First-principles data

compound & symmetry & case & theory & result & expt. \\
\hline
Sn$_{3}$SiO$_{8}$ & P2/m & - & optB86b-vdW & hole eff. mass (directional harmonic avg.) 1.590 m0 & - \\
RuIr$_{2}$VO$_{8}$ & Cmm2 & - & PBEsol & calculated density 8.911 g/cm³; average distance from each atom to its closest neighbor 1.928 Å; cell parameter a 6.337 Å; b-axis lattice constant 6.351 Å; lattice constant c 6.153 Å; mean V-site bond distance (CN = 6) 1.912 Å & - \\
TaMo$_{3}$S$_{5}$Se$_{3}$ & Pm & - & r²SCAN & calculated band gap E$_{g}$ 0.00 eV & - \\
LiCuIn2Se4 & I-4 & -1.2% biaxial strain in the (001) plane & HSE06 & calculated E$_{g}$^dir 1.375 eV & unstrained LiCuIn2Se4 (alloy, I-42d): band gap 1.5 eV \\